[BLYP+U] rhombohedral SrZnO₂ in R3̄m, rhombohedral, S_O, 1 in 14: computed largest energy gap near the Fermi level = 2.076 eV, computed gap between the highest occupied and lowest unoccupied levels = 2.076 eV [experiment: SrZnO2 (Pnma): band gap = 3.95 eV (nanostructure, optical absorption edge)]
[B3PW91] chalcopyrite ZnSiAs₂: computed largest energy gap near the Fermi level = 2.190 eV, computed gap between the highest occupied and lowest unoccupied levels = 2.190 eV [experiment: band gap = 1.7 eV]
[DFT-HSE06] rhombohedral ordered Sn₀.₂₅Ge₀.₇₅Te in R3m, rhombohedral, Bi_Sn, 1 in 4: computed largest energy gap near the Fermi level = 0.250 eV, computed gap between the highest occupied and lowest unoccupied levels = 0.000 eV
[DFT-PBEsol] orthorhombic Ba₂WO₅ in Pnma, orthorhombic, vanadium atom occupying a tungsten lattice site, 1 in 4: computed largest energy gap near the Fermi level = 2.578 eV, computed gap between the highest occupied and lowest unoccupied levels = 0.000 eV [experiment: undoped Ba2WO5 (Pnma): band gap = 3.9 eV (powder, UV-vis diffuse reflectance)]